When Al2CuS5Sn (P3m1, #156) (at 2 GPa) is calculated with r2SCAN+rVV10, the density of states within about 0.2 eV of the Fermi level is 0.309 states/eV per atom.
When Os (P63/mmc) (+2% uniaxial strain along [11-20], other dimensions held) is calculated with PBE, the density of states within about 0.2 eV of the Fermi level is 0.588 states/eV per atom and the mean Fermi velocity is 7.795 10⁵ m/s.
When Al4P3 (R-3m, #166) is calculated with r2SCAN+rVV10 (remark: doubtful), the density of states within about 0.2 eV of the Fermi level is 0.172 states/eV per atom.
We ran vdW-DF-cx on Ti2MoN3 (Immm) and found that its density of states within about 0.2 eV of the Fermi level is 0.471 states/eV per atom.
When Pd2Cu2InSnBi2 (P3m1) (+3.38% shear strain between [1-100] and [0001]) is calculated with r2SCAN+rVV10, the density of states within about 0.2 eV of the Fermi level is 0.340 states/eV per atom.
When MoPtSe3Te (P3m1, #156) is calculated with r2SCAN+rVV10, the density of states within about 0.2 eV of the Fermi level is 0.529 states/eV per atom.
When ordered Si0.5Sn0.5 (Cm, #8) (+1.5% uniaxial strain along [010]) is calculated with PBE, the density of states within about 0.2 eV of the Fermi level is 0.069 states/eV per atom, the energy relative to the unstrained cell is 1.589 meV/atom and the uniaxial stress, positive in tension is 1.316 GPa.
When CuLaO3Rb (Imm2, #44) (at 4 GPa) is calculated with PBEsol, the density of states within about 0.2 eV of the Fermi level is 0.150 states/eV per atom.
We ran PBEsol on Al2B3N4Sb (Cm, #8) and found that its density of states within about 0.2 eV of the Fermi level is 0.136 states/eV per atom.
When tungsten diarsenide (I4/mmm, #139) is calculated with LDA, the density of states within about 0.2 eV of the Fermi level is 0.639 states/eV per atom.
We ran r2SCAN on Al5CuMoTa (P4/mmm, #123) and found that its density of states within about 0.2 eV of the Fermi level is 0.386 states/eV per atom.
When MoN2Zr (P-6m2, #187) is calculated with PBE, the density of states within about 0.2 eV of the Fermi level is 0.414 states/eV per atom and the mean Fermi velocity is 4.416 10⁵ m/s.
We ran LDA on Ga3NPAs (P3m1) (+3.6% biaxial strain in the (11-20) plane) and found that its density of states within about 0.2 eV of the Fermi level is 0.092 states/eV per atom, its energy relative to the unstrained cell is 24.76 meV/atom and its mean in-plane stress, positive in tension is 5.793 GPa.
When C4CrNbW2 (Pmm2, #25) is calculated with PBEsol, the density of states within about 0.2 eV of the Fermi level is 0.369 states/eV per atom.
When elemental chromium (Im-3m, #229) is calculated with PBEsol, the density of states within about 0.2 eV of the Fermi level is 0.695 states/eV per atom, the mean Fermi velocity is 5.324 10⁵ m/s, the shear modulus (Hill average) is 143.8 GPa, the Young's modulus (Hill average) is 369.2 GPa, the elastic constant C11 is 549.6 GPa and the elastic constant C12 is 151.1 GPa. Experiment gives Cr (Im-3m) a shear modulus of 115 GPa (bcc, polycrystal), a Young's modulus of 279 GPa (300 K, bulk), a C11 of 350 GPa (single crystal, 293 K) and a C12 of 66 GPa (single crystal).
We ran rVV10 on bct elemental tin (I4/mmm, #139) and found that its density of states within about 0.2 eV of the Fermi level is 0.588 states/eV per atom, its mean Fermi velocity is 13.98 10⁵ m/s, its shear modulus (Hill average) is 9.28 GPa, its Young's modulus (Hill average) is 25.97 GPa, its elastic constant C11 is 46.06 GPa and its elastic constant C12 is 39.36 GPa. Experimentally, Sn (I41/amd) has a shear modulus of 20 GPa. Experimentally, Sn (β (tetragonal), I41/amd) has a Young's modulus of 44 GPa.
When cobalt metal (I4/mmm, #139) is calculated with PBE, the density of states within about 0.2 eV of the Fermi level is 1.244 states/eV per atom, the mean Fermi velocity is 3.614 10⁵ m/s, the spin polarisation near the Fermi level is -76.85 % and the largest spin moment on one atom is 1.778 μB. In experiments on Co (P63/mmc), the ordered moment is 1.71 μB (powder, for Co).
We ran LDA (VWN) on ZrSnS4 (Cmmm) and found that its density of states within about 0.2 eV of the Fermi level is 0.098 states/eV per atom.
When TaMoCo6 (P4/mmm) (+4.5% biaxial strain in the (001) plane, other dimensions held) is calculated with PBE, the density of states within about 0.2 eV of the Fermi level is 0.721 states/eV per atom, the spin polarisation near the Fermi level is -52.23 %, the largest spin moment on one atom is 0.808 μB, the energy relative to the unstrained cell is 66.98 meV/atom and the mean in-plane stress, positive in tension is 18.75 GPa.
We ran PBE on In2CO (R-3m) and found that its density of states within about 0.2 eV of the Fermi level is 0.200 states/eV per atom and its mean Fermi velocity is 4.829 10⁵ m/s.
When AuSnTeSe (R3m) is calculated with PBE, the density of states within about 0.2 eV of the Fermi level is 0.432 states/eV per atom and the mean Fermi velocity is 7.744 10⁵ m/s.
When Pt2Al3 (P-3m1) (on the lattice of Pt2Ga3) is calculated with PBE, the density of states within about 0.2 eV of the Fermi level is 0.184 states/eV per atom, the Drude plasma energy (mean over directions) is 5.295 eV, the Drude plasma energy (in the basal plane) is 5.777 eV, the Drude plasma energy (along c) is 4.166 eV, the resistivity times mean free path, ρλ (mean over directions) is 17.63 10⁻¹⁶ Ω m² and the resistivity times mean free path, ρλ (in the basal plane) is 14.83 10⁻¹⁶ Ω m².
When copper aluminum selenide (Amm2, #38) is calculated with r2SCAN, the density of states within about 0.2 eV of the Fermi level is 0.181 states/eV per atom and the mean Fermi velocity is 8.585 10⁵ m/s.
We ran PBE on fcc elemental ruthenium and found that its density of states within about 0.2 eV of the Fermi level is 1.116 states/eV per atom and its mean Fermi velocity is 6.652 10⁵ m/s.
We ran PBEsol on AsGaInN (P3m1, #156) (+2.4% biaxial strain in the (0001) plane) and found that its density of states within about 0.2 eV of the Fermi level is 0.290 states/eV per atom, its mean Fermi velocity is 3.855 10⁵ m/s and its mean in-plane stress, positive in tension is 1.814 GPa.
When C2N3Nb2W3 (Pm, #6) (+3% biaxial strain in the (010) plane) is calculated with TPSS, the density of states within about 0.2 eV of the Fermi level is 0.165 states/eV per atom.
When O6Sn2TaTi (Pmm2, #25) is calculated with rSCAN, the density of states within about 0.2 eV of the Fermi level is 0.281 states/eV per atom.
When Bi4P3Cl3 (C2/m) (-2.25% biaxial strain in the (001) plane, other dimensions held) is calculated with PBE+D3(BJ), the density of states within about 0.2 eV of the Fermi level is 0.310 states/eV per atom, the energy relative to the unstrained cell is 8.331 meV/atom and the mean in-plane stress, positive in tension is -2.398 GPa.
When a two-dimensional (2D) nanosheet of Br2CoO2Ti (+1% uniaxial strain in its plane, at right angles to a shortest lattice vector) is calculated with PBEsol, the density of states within about 0.2 eV of the Fermi level is 0.433 states/eV per atom, the spin polarisation near the Fermi level is -77.45 %, the largest spin moment on one atom is 2.392 μB, the energy relative to the unstrained cell is 0.820 meV/atom and the uniaxial stress, positive in tension is 1.200 N/m.
When antiperovskite BInSc3 (Pm-3m, #221) is calculated with MS2, the density of states within about 0.2 eV of the Fermi level is 0.866 states/eV per atom.
When SnPbGe2 (R3m) (+1% uniaxial strain along [0001]) is calculated with revPBE, the density of states within about 0.2 eV of the Fermi level is 0.116 states/eV per atom.
We ran rev-vdW-DF2 on I2MoP2V (P-6m2, #187) (at 0.5 GPa) and found that its density of states within about 0.2 eV of the Fermi level is 0.910 states/eV per atom, its spin polarisation near the Fermi level is 55.09 % and its largest spin moment on one atom is 1.471 μB.